Computed values

Calculations on monoclinic ordered Sc0.6In0.4N (C2/m) with GGA-PBEsol yield a calculated widest gap in the density of states around EF of 1.550 eV and a calculated HOMO-LUMO energy gap ΔEHL of 1.550 eV.
With HSE, we obtain for monoclinic ordered Cs0.5Rb0.5GaS2 (C2) a calculated widest gap in the density of states around EF of 4.054 eV and a calculated HOMO-LUMO energy gap ΔEHL of 4.054 eV.
With RPBE+D3, we obtain for zincblende gallium(III) nitride a calculated widest gap in the density of states around EF of 1.686 eV and a calculated HOMO-LUMO energy gap ΔEHL of 1.686 eV. Measurements on it find a band gap of 3.24 eV (zincblende, 300 K, direct).
Calculations on orthorhombic VOCl (vanadium(III) oxide chloride) (Pmmn) (+1.5% biaxial strain in the (001) plane) with HSE yield a calculated widest gap in the density of states around EF of 2.571 eV, a calculated HOMO-LUMO energy gap ΔEHL of 2.571 eV and a max. atomic spin moment ms of 1.551 Bohr magnetons. In experiments on unstrained VOCl (Pmmn), the band gap is 2.0 eV and the ordered moment is 1.3 μB (for V, 2 K, neutron powder diffraction).